compound, symmetry, system, functional, remark, result, observed
cubic CsRbGeF6, F-43m, "neutral oxygen in an interstitial position (O_i), 36-atom cell, from the pure elements", DFT (PBEsol), doubtful: it includes the strain energy of another functional's geometry, ΔE_f 1.8 eV, -
monoclinic Hf2TaNbC4, P2/m, "neutral missing carbon atom (VC) (next to 3 Hf, 1 Nb and 2 Ta), 32-atom cell, from the pure elements", SevenNet-0 (machine-learned potential), -, ΔE_f 1.2 eV, -
orthorhombic HfTiCSi(010), Pmc2_1, 4.8 Å film, DFT (PBE), -, ⟨d_NN⟩ 2.251 angstrom; vertical distance between the film's topmost and bottommost nuclei 3.777 angstrom; smallest interatomic separation 2.186 angstrom, -
ZrSSe, Imma, "(110) surface, 10.7 Å film", DFT (PBEsol), doubtful: it includes the strain energy of another functional's geometry, E_surf 0.5 J/m^2, -
monoclinic HfO2(010), P2_1/c, 10.3 Å film, revPBE, doubtful: it includes the strain energy of another functional's geometry, E_surf 2.4 J/m^2, -
orthorhombic BiSbO2Br2, Imma, -, DFT-LDA, -, mean atomic volume 19 A^3/atom, -
tetragonal AgCu2Cl3(100), I-4m2, 7.5 Å film, PET-OMAD-S (machine-learned potential), -, E_surf 0.0 J/m^2, -
rhombohedral MgCdTe2(11-20), R3m, 4.6 Å film, DFT (PBEsol), -, ionisation energy 5.7 eV, -
rhombohedral Ti2CN, R-3m, "neutral missing titanium atom (VTi) (next to 6 C), 32-atom cell", DFT (PBEsol), -, "near-Fermi-level density of states (DOS, window half-width ≈ 0.4 eV) 0.295 states/eV per atom", -
monoclinic SnSi3Ge4, Cm, -, r2SCAN meta-GGA, -, ΔE_f 0.1 eV per atom, -
CuPt-ordered InGaP2(11-20), -, 4.0 Å film, DFT (PBEsol), -, E_vac − E_CBM 4.3 eV, -
rhombohedral MgHg4S5, R3m, -, PET-OMAD-S (machine-learned potential), -, elastic tensor component C44 13.00 GPa, -
In3Se2S, Cm, "sheet, 2 layers", HSE06@PBE, -, computed band gap 1.8 eV, -
Sn2PtS4Se2, C2/m, -, PBE+D3(BJ), -, computed band gap 0.2 eV, -
beta-TeO2, -, "nanosheet, 1 layer", r2SCAN meta-GGA, -, electron effective mass m* 0.53 m₀, -
face-centered cubic Li, -, -, revPBE, -, "near-Fermi-level density of states (DOS, window half-width ≈ 0.4 eV) 0.491 states/eV per atom; direction-averaged Drude plasma frequency 6.645 eV; ⟨ρλ⟩ (orientational average) 9.507 10⁻¹⁶ Ω m²", Li (Im-3m): plasma energy 6.4 eV (by fitting optical data)
orthorhombic Ba2SrHfTi2O9, Cmmm, -, DFT (PBE), -, average bond length from Hf to its 6 closest atoms 2.079 angstrom, -
triclinic Fe3Al2Si3(010), P-1, 11.8 Å film, r2SCAN meta-GGA, doubtful: it includes the strain energy of another functional's geometry, E_surf 2.0 J/m^2, -
Hf3Zr2N5, C2/m, "neutral Zr vacancy, 30-atom cell", r2SCAN meta-GGA, -, "near-Fermi-level density of states (DOS, window half-width ≈ 0.4 eV) 0.252 states/eV per atom", -
monoclinic GeSi2N4, Cc, "neutral missing silicon atom (VSi) (site 1 of 2), 28-atom cell, from the pure elements", DFT (PBEsol), -, ΔE_f 10.7 eV, -
infinite-layer CaCuO2, -, -, LAK, -, "near-Fermi-level density of states (DOS, window half-width ≈ 0.4 eV) 0.168 states/eV per atom", -
trigonal Nb6C2N, P312, -, PET-MAD-S 1.6 (machine-learned potential), -, bulk modulus B 213 GPa, -
B33 ZrNi, Cmcm, "(001) surface, 4.0 Å film", DFT (PBEsol), -, ⟨d_NN⟩ 2.465 angstrom; vertical distance between the film's topmost and bottommost nuclei 1.819 angstrom; smallest interatomic separation 2.465 angstrom, -
w-BN, P6_3mc, "nitrogen-site carbon (CN), 1 in 18", DFT (PBEsol), -, a-axis lattice constant 2.547 angstrom; unit-cell edge length c 4.222 angstrom; ⟨d⟩ from the doped site to its 4 NNs 1.581 angstrom; volumetric strain based on volume per atom 0.798 %, -
rhombohedral GaAlO3(11-20), R3c, 7.3 Å film, DFT (PBEsol), -, E_surf 1.8 J/m^2, -
monoclinic MgCuO2, P2_1/m, "oxygen-site nitrogen (NO) (site 4 of 4), 6.25% N", DFT (PBEsol), "doubtful: the moment doesn't fit the electron count, so bands are partly filled on this k-mesh", total magnetic moment per cell 1.174 μB; maximum site-projected spin moment 0.474 μB, -
Mg6TeSeO12, R-3, -, r2SCAN+rVV10, -, ΔE_f -2.3 eV per atom, -
trigonal PbGe, P3m1, -, DFT (PBEsol), -, a-axis lattice constant 3.923 angstrom; unit-cell edge length c 11.89 angstrom; ρ_calc 8.796 g/cc; ⟨d_NN⟩ 2.795 angstrom; smallest interatomic separation 2.548 angstrom, -
In5GaTe2Se4, Cm, "sheet, 2 layers", DFT-LDA, -, orientationally averaged effective hole mass (harmonic average) 1.327 m₀, -
monoclinic SnGe2SiO8, Pm, -, DFT-LDA, doubtful: it includes the strain energy of another functional's geometry, ΔE_f -2.2 eV per atom, -
orthorhombic Ba2ZnPBi, Ima2, -, PET-OMat-S (machine-learned potential), -, ΔE_f -0.8 eV per atom, -
rhombohedral Sr2OS(11-20), R-3m, 5.9 Å film, DFT-LDA, -, E_vac − E_CBM 2.0 eV, -